With HSEsol, we obtain for monoclinic Ag2CdS2Se2Sn in C2, monoclinic a net magnetic moment μ of 0.00 μB per atom. Calculations on orthorhombic Al2La5 in Ibam, orthorhombic with r2SCAN yield a net magnetic moment μ of 0.00 μB per atom. With r2SCAN, we obtain for monoclinic Ce7O6Se12Ti4 in Cm, monoclinic (remark: the magnetic order is undecided) a net magnetic moment μ of 0.01 μB per atom. Calculations on monoclinic MnNb3O6 in C2/m, monoclinic with r2SCAN yield a net magnetic moment μ of 0.00 μB per atom. Calculations on tetragonal Ag2CuSc4 in I4/mmm, tetragonal with r2SCAN yield a net magnetic moment μ of 0.19 μB per atom. With r2SCAN, we obtain for cubic AuNb6Ta in Pm-3, cubic a net magnetic moment μ of 0.00 μB per atom. With r2SCAN+U, we obtain for orthorhombic FeNaO4Sn in Pmc21, orthorhombic a net magnetic moment μ of 0.00 μB per atom. Calculations on quaternary Heusler CoMnNiSn with r2SCAN yield a net magnetic moment μ of 1.49 μB per atom. Experimentally, CoMnNiSn (F-43m) has a saturation moment per atom of 1.2 μB (5 K, magnetisation isotherm to 50 kOe). Calculations on triclinic CdMgMnO12Ti4Zn in P1, triclinic with r2SCAN+U yield a net magnetic moment μ of 0.00 μB per atom. With r2SCAN, we obtain for cubic AuBi8Pd8Y7 in F-43m, cubic a net magnetic moment μ of 0.00 μB per atom. Calculations on triclinic Ca4O20Si4SnTi3 in P-1, triclinic with HSE06 yield a net magnetic moment μ of 0.00 μB per atom. With r2SCAN, we obtain for PdAl in P213 a net magnetic moment μ of 0.00 μB per atom.